Simulation summary

1. silver tetracyanoborate (AgBC4N4) (space group P-43m, no. 215), ε_[111] = +1.5%, uniaxial: r2SCAN unit-cell edge length a 5.747 Å, ρ_calc 1.950 g/cm3, average nearest-neighbor distance ⟨dNN⟩ 1.302 Å, minimum first-shell distance around N 1.151 Å, largest N–ligand distance in the first coordination shell 1.151 Å, mean transverse strain ε_trans -0.679 % [observed: unstrained AgBC4N4 (P-43m): a = 5.732 Å (single crystal, single-crystal X-ray diffraction); unstrained AgBC4N4 (cubic, P-43m): density 1.964 g/cm³ (X-ray density)]
2. Na2CuTaS4 (space group I-42m, no. 121): r2SCAN theoretical electronic band gap 1.23 eV